Simulation summary

AgHg12 [Im-3] by r2SCAN meta-GGA → volume per atom 25.2 Å³ per atom
PtSiSb [Pbca] by HSE06 with spin-orbit coupling where it matters, over all directions → electron band mass 0.61 m0
Sc2OSe2 [C2/m] by HSE06 hybrid DFT → magnetic moment 0.00 μB/atom
KLiSe [P4/nmm] by r2SCAN meta-GGA → volume per atom 24.4 Å³ per atom [expt.: volume 24.62 Å³/atom (diffraction)]
CsTlO2 [P6_3/mmc] by r2SCAN meta-GGA → ρ_calc 8.40 g/cm³, energy relative to competing phases 21 meV/atom, atomization energy per atom 3.17 eV atom⁻¹
BaZr(AsO4)2 [C2/m], (001) surface plane by r2SCAN+rVV10 → E_surf 0.81 J m-2
beta-TaON by optB86b-vdW → magnetic moment 0.00 μB/atom
Y4CdGa3 [Imm2] by r2SCAN meta-GGA → volume per atom 24.7 Å³ per atom
AgZnGaTe3 [C2221], temperature: 300, mass of: Te, mass: 32.1 by Boltzmann equation in the hybrid HSE06, with Te's mass set to 32.1 → off-diagonal share of the phonon thermal conductivity at 300 K in an HSE06 BTE calculation with the mass of one atomic species changed 2.70 %, four-phonon scattering fraction for heat-carrying phonons at 300 K (BTE, HSE06, one element's mass changed) 21.5 %, MFP above which phonons carry half of the heat at 300 K (HSE06 Boltzmann transport, mass of one element altered) 143.5 nm, a-axis lattice thermal conductivity at 300 K (BTE, HSE06, atomic mass of one element modified) 3.66 W/m-K, lattice thermal conductivity along the b axis at 300 K from the Boltzmann transport equation in HSE06 with the atomic mass of one element changed 3.44 W/m-K, κ_lat,c (300 K, BTE, HSE06, mass substitution on one element) 3.99 W/m-K
GeVO4 [I4_1md] by r2SCAN+U → volume per atom 9.6 Å³ per atom
NbSi2 [Cmcm] by r2SCAN meta-GGA → magnetic moment 0.00 μB/atom
MgSc4S7 [Cm], (31-1) surface plane by r2SCAN+rVV10 → E_surf 0.79 J m-2
MgZn7Se8 [F-43m] by G0W0 with the Wannier-Mott model (from r2SCAN) (remark: with the binding by the Wannier-Mott model) → theoretical G0W0+BSE optical gap 2.78 eV
Cu3ScS3 [R-3] by HSE06, of the electrons alone, at long wavelengths → refractive index anisotropy (Δn) 0.179, index of refraction (n) 2.866
Y2Cu2Se [R-3m], (01-18) surface plane by r2SCAN+D4 → WF 3.64 eV
KPb4Se5 [I4/m] by r2SCAN meta-GGA → magnetic moment 0.00 μB/atom
BaNiOsO6 [P312] by r2SCAN meta-GGA (remark: the magnetic order is undecided) → maximum local moment m_max 1.46 μB, saturation magnetization 0.18 T, absolute DOS spin polarization at EF 98 %, energy gain of the FM state over the most stable alternative spin configuration -1 meV per magnetic atom
Ba3AlO5 [Pnma], temperature: 300 by r2SCAN meta-GGA (remark: without scattering by spins) → r2SCAN Boltzmann-transport lattice thermal conductivity κl along the best-conducting direction at 300 K 1.88 W/m-K, κL (avg., isotopically pure, 300 K, r2SCAN-BTE) 1.71 W/m-K, lattice thermal conductivity along the a axis at 300 K from the Boltzmann transport equation with r2SCAN 1.69 W/m-K, b-axis lattice thermal conductivity at 300 K from the Boltzmann transport equation with r2SCAN 1.88 W/m-K, lattice contribution to the c-axis thermal conductivity at 300 K from Boltzmann transport theory at the r2SCAN level 1.54 W/m-K
Ho4PS3 [I4/mmm] by r2SCAN meta-GGA (remark: 4f moments left out) → magnetic moment 0.00 μB/atom
MgGeAs2 [I-42d] by TASK → theoretical E_gap 1.89 eV
Ag4Au3 [Immm] by r2SCAN meta-GGA → ρ_calc 13.97 g/cm³, energy relative to competing phases -1 meV/atom, atomization energy per atom 3.18 eV atom⁻¹, N(EF) 0.24 per eV per atom
CdGa4Sb4S [R3m], temperature: 300, mass of: Sb, mass: 74.9 by Boltzmann equation in r2SCAN+rVV10, with Sb's mass set to 74.9 → coherence fraction κC/(κP + κC) at 300 K from r2SCAN BTE calculations with one element's mass modified 1.08 %, four-phonon contribution to the total scattering rate of heat-carrying phonons at 300 K with one element's mass modified (BTE, r2SCAN) 16.3 %, phonon mean free path at 50% cumulative lattice thermal conductivity at 300 K (BTE, r2SCAN, one element's mass changed) 101.0 nm, κL along a at 300 K (BTE, r2SCAN, one element's mass modified) 13.45 W/m-K, κL along b at 300 K (r2SCAN, phonon BTE, modified mass for one element) 13.45 W/m-K, r²SCAN Boltzmann transport lattice thermal conductivity κ_lat along c at 300 K with an artificial mass for one element 7.77 W/m-K
MnCuGa [P6_3/mmc] by r2SCAN+rVV10, with independent particles → imaginary part of the film's refractive index at 365 nm 3.14, refractive index n of the film at 365 nm 2.43
Ge2Se3 [R-3m] by r2SCAN+rVV10 → B0 40 GPa
LaRh5As2 [Immm] by r2SCAN meta-GGA → ρ_calc 9.94 g/cm³, energy relative to competing phases 11 meV/atom, N(EF) 0.56 per eV per atom
BaTi2Nb2O6 [P4/mmm] by r2SCAN meta-GGA → magnetic moment 0.00 μB/atom
LiMnCl3 [R-3] by HSE06 hybrid DFT → HSE06 maximum zone-center phonon frequency without the non-analytical term correction 263 1/cm, Raman scattering efficiency of the strongest peak above 50 cm⁻¹ (HSE06) 21.4 10⁻⁹ per cm and steradian, sum of HSE06 scattering efficiencies of all Raman peaks above 50 cm⁻¹ excluding longitudinal optical phonons 79.5 10⁻⁹ per cm and steradian, HSE06 area fraction of the strongest peak in the Raman spectrum 27 %
CsSb2S4 [P-1] by HSE06, on the structure from r2SCAN+rVV10 → HSE06 electronic dielectric constant 6.64
NiV2O6 [P-1] by HSE06 hybrid DFT (remark: with a line 70% as strong at 924 cm⁻¹) → position of the strongest Raman peak (HSE06) 1063 1/cm
K6Ti2O7 [P2_1/c] by GW (G₀W₀@r2SCAN) → theoretical E_gap 5.95 eV
NaGaVO4 [P2/c] by r2SCAN+U (remark: the magnetic order is undecided) → magnetic moment 0.00 μB/atom
Y2CO [R-3m] by r2SCAN meta-GGA → theoretical E_gap 0.00 eV